DFT results

r2SCAN meta-GGA predicts that YMoB3 (P21/m) has a bulk modulus B0 of 204 GPa.

r2SCAN meta-GGA predicts that Zr4InSnC2 (P-6m2, no. 187) has a bulk modulus B0 of 132 GPa.

r2SCAN+rVV10 predicts that Ba2TiSe4 (P2_1/m, no. 11) has a Ba 5p orbital occupancy per atom of 6.0, a centroid of the occupied Ba 5p PDOS (E_VBM = 0) of -12.34 eV, a Ti 3d orbital occupancy per atom of 2.7, a centroid of the occupied Ti 3d PDOS (E_VBM = 0) of -1.69 eV, a Se 4p orbital occupancy per atom of 5.0 and a centroid of the occupied Se 4p PDOS (E_VBM = 0) of -1.55 eV.

r2SCAN meta-GGA gives Ca4TiN4 (P-1, no. 2) a modulus of rigidity (G) of 48.4 GPa, a Young's modulus of 125 GPa, a Poisson's ratio of 0.29, a crystallographic density Dx of 3.11 g/cm³, a bulk modulus (K) of 95.3 GPa and an elastic anisotropy index Aᵁ of 0.60.

r2SCAN meta-GGA predicts that Ba2(O2)F2 (C2/m, no. 12) has a m*_DOS (electrons) of 2.9 m0, a 300 K effective density of conduction-band states NC of 1.2e+20 cm^-3, a splitting between the lowest and second-lowest conduction bands of 0.81 eV, a hole effective mass of 8.2 m0, a density-of-states mass md* for holes of 16 m0 and an effective density of states for holes at room temperature of 1.6e+21 cm^-3.

In the lab, Ag2GeS3 (Cmc21) shows a band gap of 2.04 eV (powder, UV-vis diffuse reflectance). HSE06 hybrid DFT predicts that Ag2GeS3 (Cmc2_1, no. 36) has a calculated Eg of 1.6 eV.

r2SCAN meta-GGA gives MgMnRh14 (P4/mmm) a formation energy per atom of -0.1 eV atom⁻¹.

r2SCAN meta-GGA predicts that RhNbO4 (P2/c, no. 13) has a formation energy per atom of -2.0 eV atom⁻¹.

r2SCAN meta-GGA gives BaPdPtGa5 (Imm2, no. 44) a width of the photon-energy range with hyperbolic dispersion of 0.00 eV and an interband ε2 averaged over 800–2500 nm of 41.

r2SCAN+U gives SrMoAsO6 (P312, no. 149) a K/μ of 2.37, a speed of longitudinal sound waves of 5.91 km/s, a transverse sound velocity of 3.07 km/s, an average elastic wave velocity vm of 3.43 km/s, a Debye temperature of 430 K and a minimum lattice thermal conductivity κ_min of 1.2 W/m·K.

r2SCAN+rVV10 predicts that C16H26N2O7 (P1, no. 1) has a C 2p orbital occupancy per atom of 2.7, a centroid of the occupied C 2p PDOS (E_VBM = 0) of -4.57 eV, a H 1s orbital occupancy per atom of 0.6, a centroid of the occupied H 1s PDOS (E_VBM = 0) of -5.12 eV, an O 2p orbital occupancy per atom of 4.8 and a centroid of the occupied O 2p PDOS (E_VBM = 0) of -3.33 eV.

r2SCAN meta-GGA predicts that HfTaCo2H6 (Amm2, no. 38) has a formation energy per atom of -0.2 eV atom⁻¹.

r2SCAN meta-GGA predicts that Sr3Cu2IrO9 (P-3m1) has a density of states at the Fermi level with spin-orbit coupling of 0.17 per eV per atom.

r2SCAN meta-GGA predicts that Li2HgAlF8 (Cmmm, no. 65) has a formation energy per atom of -2.8 eV atom⁻¹.

r2SCAN meta-GGA predicts that Ta5Ga2Al (I4/mcm, no. 140) has a real part of the relative permittivity at 633 nm of 4.8 and an imaginary part of the relative permittivity at 633 nm of 21.

r2SCAN meta-GGA gives Sc4SbP2 (Cmcm, no. 63) a real part of the relative permittivity at 633 nm of 11 and an imaginary part of the relative permittivity at 633 nm of 9.9.

r2SCAN meta-GGA predicts that PdP2O7 (P2_1/c, no. 14) has an effective mass of holes in the [101] direction of 1.8 m0, a hole mass along the b-axis of 3.4 m0 and a hole mass along an axis tilted 16° from [10−1] of 4.1 m0.

r2SCAN meta-GGA predicts that the 193Ir Mössbauer spectrum of Mn3Ir4Ga (Pmmm) has an average Mössbauer isomer shift (IS) referenced to iridium metal of -0.26 mm/s.

r2SCAN+rVV10 predicts that HgZnTe2 (Pmn2_1, no. 31) has a Te 5p orbital occupancy per atom of 4.9 and a centroid of the occupied Te 5p PDOS (E_VBM = 0) of -2.59 eV.

r2SCAN+rVV10 gives S (P2_12_12_1, no. 19) an electron band mass of 0.91 m0.

r2SCAN meta-GGA gives Zr3Fe3CuGe2 (P-62m, no. 189) a CIE L* of 76, a CIE 1976 a* coordinate of 1, a colour coordinate b* of -1 and a colour coordinate C* (CIELAB) of 1.

r2SCAN+rVV10 gives Bi3Te4 (Cmmm, no. 65) a density of states at the Fermi level with spin-orbit coupling of 0.35 per eV per atom.

HSE06 hybrid DFT predicts that Pb2CeMnO6 (C2/m, no. 12) has a largest unsigned sphere-projected magnetic moment among manganese sites of 2.64 μ_B.

r2SCAN meta-GGA gives LaRu2Ga3 (Cmcm, no. 63) a calculated Eg of 0.0 eV.

r2SCAN meta-GGA predicts that Sc4PtZn2Ga (R-3m, no. 166) has a density of states at the Fermi level with spin-orbit coupling of 0.50 per eV per atom.

r2SCAN+rVV10 shifted to the HSE06 gap gives Y7Cu3Te12 (P1, no. 1) a long-wavelength refractive index of 3.02, a high-frequency dielectric constant ε∞ of 9.14, a RI at 589 nm of 4.12, a long-wavelength refractive-index anisotropy of 0.020, a Δn(589 nm) of 0.414 and a lowest photon energy with direct absorption coefficient α_dir ≥ 1 μm⁻¹ of 1.93 eV.

r2SCAN+rVV10 gives Rb2SrUTe4 (P2/m, no. 10) a mean atomic volume of 40 Å³/atom.

r2SCAN+rVV10 gives K2ZrSe2S (C2/c, no. 15) a valence-band hole effective mass at an angle of 3° to c of 0.36 m0, a hole mass along the b-axis of 8.8 m0 and an effective hole mass along a direction tilted 3° from the normal to the b–c plane of 9.3 m0.

r2SCAN meta-GGA predicts that Zn2Ti3O8 (R-3m) has a bulk modulus B0 of 157 GPa.

r2SCAN meta-GGA gives Mn2PtAl (I-4m2, no. 119) a density of states at the Fermi level with spin-orbit coupling of 0.44 per eV per atom and a cohesive energy per atom with spin-orbit coupling (SOC) of 4.42 eV atom⁻¹.

r2SCAN+rVV10 gives Ba2In3Bi4 (Cmce, no. 64) an EFG tensor eigenvalue Vzz for Ba of -2.52 ×10²¹ V/m², a quadrupole asymmetry parameter for barium of 0.45, an unsigned quadrupole coupling constant (QCC) of Ba of 14.4 MHz and a highest zero-field quadrupole resonance frequency of the Ba nuclei of 7.41 MHz.

r2SCAN meta-GGA predicts that NaCuIn2S4 (I-4, no. 82) has a calculated smallest direct band-gap energy Eg,dir of 0.88 eV.